Computed values

BaCCd$_2$Te [P3m1, No. 156] | DFT-PBE | a-axis lattice constant: 4.385 angstrom | c: 7.991 angstrom
HfIrSi2 [Pmn21], As substituting for Si (next to 3 Hf, 4 Ir and 3 Si), 1 in 16 | DFT-PBE | a-axis lattice constant: 4.058 angstrom | b-axis length: 5.760 angstrom | c: 5.314 angstrom | ⟨d$_{NN}$⟩ (dopant site, 10-fold coordination): 2.718 angstrom | relative change in volume per atom: 0.849 %
zinc(II) selenide (ZnSe) | DFT-PBEsol | a-axis lattice constant: 5.639 angstrom [measured: a = 5.668 Å (sphalerite, 298 K)]
HfZrO4 [P21] | DFT-PBE | a-axis lattice constant: 5.176 angstrom | b-axis length: 5.226 angstrom | c: 5.362 angstrom
O$_8$Rb$_3$Ta [I-42m, No. 121] | DFT (r2SCAN) | a-axis lattice constant: 7.103 angstrom | c: 7.976 angstrom [measured: a = 7.063 Å (powder X-ray diffraction)]
alpha-trisilicon tetranitride [P31c, No. 159], Bi substituting for Si (BiSi) (site 2 of 2), 1 in 12 | DFT-PBEsol | a-axis lattice constant: 7.981 angstrom | c: 5.698 angstrom | ⟨d$_{NN}$⟩ (dopant site, 4-fold coordination): 2.124 angstrom | relative change in volume per atom: 6.129 %
As$_2$Ga$_3$Sb [P3m1, No. 156], Ge substituting for Sb (GeSb) (site 1 of 2), 12.5% Ge | DFT-PBEsol | a-axis lattice constant: 4.090 angstrom | c: 20.18 angstrom | ⟨d$_{NN}$⟩ (dopant site, 4-fold coordination): 2.423 angstrom | relative change in volume per atom: -1.040 %
BiSbTe$_3$ [C2/m, No. 12] | PBE+D3(BJ) | a-axis lattice constant: 7.487 angstrom | b-axis length: 4.322 angstrom | c: 20.19 angstrom